Relaxed structures from a DFT study of Ta on Zr's site in PbZrO3 (Pbam)

They can include metastable forms and reference structures, such as a clean host or a free molecule. Learned potentials proposed many of the starting structures, and made any amorphous part.

A periodic cell (O48Pb16TaZr15, charge -4, atomic moments summing to 0.6 μB), relaxed in r2SCAN with forces of up to 0.17 eV/Å left:
80
Lattice="-5.9157 0 8.2202 5.9157 0 8.2202 0 11.8259 0" pbc="T T T"
O -0.106 3.126 1.748
O -0.064 8.926 1.713
O 0.157 5.931 1.916
Zr -1.393 7.335 2.081
O 0.152 0.196 2.22
O 1.137 4.252 4.042
Pb 1.184 1.426 4.077
O -1.263 1.823 4.087
O -1.485 7.556 4.102
O 1.289 10.087 4.074
Pb -1.771 4.313 4.204
Pb 1.87 7.562 4.164
Pb -1.312 10.24 4.477
O 2.985 0.017 5.944
O -2.945 11.822 5.865
O -0.041 11.8 5.851
O -2.909 5.908 6.006
Zr 4.38 1.544 6.149
O -2.879 2.999 6.104
Zr 1.483 4.432 6.14
O 2.867 6.039 6.074
O 2.832 8.799 6.117
O -2.968 8.933 6.098
Zr -4.406 10.386 6.137
Zr -1.534 1.497 6.224
O 0.11 6.013 6.15
Zr -1.429 7.293 6.21
O -0.166 9.041 6.225
Zr 1.568 10.406 6.154
Zr -4.444 4.423 6.25
O 2.93 2.946 6.436
O 0.122 2.858 6.465
Pb 1.735 7.232 8.005
O -1.32 1.06 8.22
O 4.631 1.222 8.198
Pb 1.299 1.624 8.198
O 1.652 4.769 8.222
O 4.188 7.391 8.204
O -1.612 7.575 8.236
Pb -1.249 10.14 8.23
Pb 4.719 10.051 8.182
O 1.255 10.524 8.214
O -4.663 10.653 8.184
Pb -4.797 1.52 8.346
O -4.288 4.45 8.329
Pb 4.313 4.394 8.57
Pb -4.246 7.254 8.591
Pb -1.479 4.349 8.861
O 0.247 2.759 9.908
O 2.989 2.996 10.03
Zr -1.613 1.561 10.215
Zr -1.265 7.272 10.242
O -3.116 8.733 10.224
O -0.273 9.145 10.155
Zr 4.334 1.452 10.285
O -3.637 2.392 10.326
Ta -4.342 4.312 10.347
Zr 1.336 4.571 10.299
O -3.121 6.008 10.266
O 2.851 8.749 10.267
Zr 1.552 10.324 10.265
Zr -4.362 10.364 10.273
O 2.932 0.003 10.448
O 3.235 5.704 10.369
O 0.67 6.571 10.389
O -2.8 11.656 10.442
O 0.013 0.068 10.673
Pb -1.606 4.368 12.021
Pb -1.215 10.434 12.131
Pb 1.152 1.471 12.312
O -1.348 1.916 12.264
O 1.637 4.327 12.314
O -1.563 7.466 12.284
O 1.266 9.975 12.305
Pb 1.797 7.51 12.363
O 0.015 0.063 13.938
O 0.136 5.998 14.432
Zr -1.36 7.298 14.364
O 0.113 2.877 14.534
O -0.15 8.998 14.595
